| Compound | Space group | Case | Functional | Calculated band gap [eV] | measured |
|---|---|---|---|---|---|
| VTiGe | I4/mmm, tetragonal | +2.25% shear deformation between [100] and [001] | DFT-r2SCAN | 0.00 | - |
| Zn₂Hg₅Te₇ | R3̄m, rhombohedral | - | DFT-r2SCAN | 0.00 | - |
| MoW2Se3Te3 | P3m1 | at 1 GPa | DFT-HSE06 | 0.00 | - |
| C₁₀H₁₀F₄N₂Zn | P2₁/c, monoclinic | - | r2SCAN+D3(BJ)-ATM | 2.92 | - |
| face-centered cubic gold | - | - | HSEsol | 0.00 | band gap = 0 eV (a metal, no gap) |
| SnCuRuSc | F4̄3m, cubic | at the lattice parameters of ScCoCuSn | DFT-HSE06 | 0.00 | - |
| ZrTa2WC4 | C2/m | - | SOGGA11 | 0.00 | - |
| SnCdK₂ | Cmcm, orthorhombic | - | DFT-HSE06 | 0.35 | - |
| Mn2Co3Si | Cmmm | - | PBEsol+DMFT | 0.00 | - |
| Sc3Ti5N8 | R-3m | - | DFT (LDA) | 0.00 | - |
| SnHf₄S₃Se₇ | P3m1, trigonal | uniaxial [11̄00] strain of +0.8% | PBE0 | 1.67 | - |
| CoV₃TiZr | R3m, rhombohedral | - | DFT-r2SCAN | 0.00 | - |
| Co₃Mn₂Ge | P3̄m1, trigonal | at 6 GPa | r2SCAN+rVV10 | 0.00 | - |
| tetragonal calcium titanium oxide | - | +2.4% uniaxial deformation along [100], cell otherwise fixed | DFT (LDA) | 2.15 | unstrained CaTiO3 (Pnma): band gap = 3.5 eV (powder) |
| MgAu2Ga | Fm-3m | on the lattice of MgAu2Al | DFT (LDA) | 0.00 | - |
| GaRh₅As | P4/mmm, tetragonal | at the lattice parameters of Pt₅GaAs | DFT-HSE06 | 0.00 | - |
| Cs₂SiH₆ | Fm3̄m, cubic | +2% uniaxial deformation along [001], cell otherwise fixed | M08-SO | 5.00 | - |
| GaMo₂C | C2/m, monoclinic | - | v2-sregTM | 0.00 | GaMo2C (MAX phase, P63/mmc): band gap = 0 eV (a metal, no gap) |
| K4LiCuAsP | Cm | - | DFT-PBEsol | 1.06 | - |
| In₂B₂Al₃P₇ | R3m, rhombohedral | - | DFT-HSE06 | 0.93 | - |
| In₂AgLiSe₄ | I4̄, tetragonal | - | DFT-HSE06 | 1.80 | - |
| magnesium zirconate | P4mm, tetragonal | at the lattice parameters of MgTiO₃ | vdW-DF2 | 2.14 | - |
| Zn₃HgS₄ | P3m1, trigonal | - | MN12-SX | 1.76 | - |
| PtGaNb₆ | Pm3̄, cubic | - | DFT (LDA) | 0.00 | - |